Zn3MgS3Te [P3m1] | DFT-PBEsol | Θ_D (elastic) 292.8 K
GeNbSi2C3Sn [Cm] | DFT-PBEsol | Θ_D (elastic) 409.1 K
AlNaTe2 [P-3m1] | DFT-PBEsol | Θ_D (elastic) 234.2 K
ScSbSe3 [P21/m] | PET-OMat-S (machine-learned potential) | Θ_D (elastic) 181.3 K
CsLiCdO2 [P3m1] | DFT-PBEsol | Θ_D (elastic) 278.3 K
Cu2HgO4 [I41/amd] | DFT-PBEsol | Θ_D (elastic) 210.7 K
CuIr [P4/nmm] | DFT-PBEsol | Θ_D (elastic) 377.2 K
AuLiBa2O4 [P4/mmm] | CAM-B3LYP | Θ_D (elastic) 249.5 K
Sc2SbTe [R-3m] | DFT-HSE06 | Θ_D (elastic) 304.4 K
CuMg3S3Se [Cm] | DFT-PBEsol | Θ_D (elastic) 236.0 K
MoCaSr2O6 [C2/m] | HISS | Θ_D (elastic) 466.6 K
Zn2AuMg [P4/mmm] | DFT-PBEsol | Θ_D (elastic) 227.5 K
TaRu2Co [P4/mmm] | DFT-PBEsol | Θ_D (elastic) 445.7 K
Au2HgGeS2Te2 [C2] | DFT-PBEsol | Θ_D (elastic) 100.6 K
CuSc2La [P4mm] | DFT (LDA) | Θ_D (elastic) 238.4 K
monoclinic HfO2 [P21/c], at 2 GPa | DFT-r2SCAN | Θ_D (elastic) 479.6 K [experimental value: HfO2 (P21/c) at ambient pressure: Debye temperature 484 K (polycrystal, from elastic constants, from sonic-resonance elastic moduli)]